Calculated properties

crystal, symmetry, case, method, result, expt.
orthorhombic TaMo4N5, Amm2, "neutral interstitial nitrogen (N_{i}), 50-atom cell", HSEsol, DOS near E_F (about ±0.4 eV) 0.384 states/eV per atom, -
cubic NbCo2Cu (110) surface, Fm-3m, 6.1 Å film, vdW-DF2, DOS near E_F (about ±0.2 eV) 0.909 states/eV per atom, -
orthorhombic K2V2H3FCl4, Fmmm, -, PBEsol, theoretical bandgap energy 0.0 eV, -
orthorhombic Cu2SiS3, Cmc2_1, -, GLLB-SC, theoretical smallest direct gap 3.158 eV, Cu2SiS3 (Cc): band gap = 2.56 eV (powder)
TiMo7, R-3m, "neutral Ti-on-Mo antisite (site 2 of 3), 32-atom cell, Ti-rich", r2SCAN, E_form -0.4 eV, -
MgBi2Te4, -, "tin dopant on a bismuth site (SnBi) in a sheet, 1 in 8", HSE06, theoretical largest gap near E_F 0.848 eV; theoretical gap between the highest occupied and lowest unoccupied levels 0.000 eV, -
Sc2PdAu, P4/mmm, "neutral Au-on-Sc antisite, 32-atom cell, from the pure elements", r2SCAN, E_form 0.5 eV, -
monoclinic Ag4Hg2SeSI4, Cm, -, PBEsol, shear modulus (VRH average) 6.99 GPa; VRH-averaged elastic modulus E 19.41 GPa; highest phonon frequency at q = 0 for the cell used in the calculation 316.3 cm⁻¹; ΔE_mix vs. Cmc21 Ag2HgSI2 and Cmc21 Ag2HgSeI2 0.392 meV atom⁻¹; ν (Hill average) 0.389; longitudinal wave velocity of the polycrystalline aggregate 2.428 km/s, -